First-principles data

compound & symmetry & functional & remark & result & experimental value \\
\hline
η-Mn3N2 & I4/mmm & r2SCAN meta-GGA & - & maximum on-site magnetic moment 3.39 μ_B; spontaneous magnetization 0.00 T; magnitude of the spin polarization at the Fermi level 0.00 %; magnetic energy difference ΔE = E_other − EFM (lowest-energy other order) -263 meV per magnetic atom & ordered moment = 3.4 μB (for Mn, 11 K, neutron powder diffraction) \\
trigonal YNi4PSe4 & P3m1 & r2SCAN+rVV10 & the magnetic order is undecided & maximum on-site magnetic moment 1.16 μ_B; spontaneous magnetization 0.08 T; magnitude of the spin polarization at the Fermi level 13 % & - \\
tetragonal Ta3Mn3C (tantalum manganese carbide) & I4_1md & r2SCAN meta-GGA & - & maximum on-site magnetic moment 3.19 μ_B; spontaneous magnetization 0.27 T; magnitude of the spin polarization at the Fermi level 8 %; magnetic energy difference ΔE = E_other − EFM (lowest-energy other order) -77 meV per magnetic atom & - \\
tetragonal intermetallic NiPd2 & I4/mmm & r2SCAN meta-GGA & - & maximum on-site magnetic moment 1.08 μ_B; spontaneous magnetization 0.46 T; magnitude of the spin polarization at the Fermi level 73 %; magnetic energy difference ΔE = E_other − EFM (lowest-energy other order) 28 meV per magnetic atom & - \\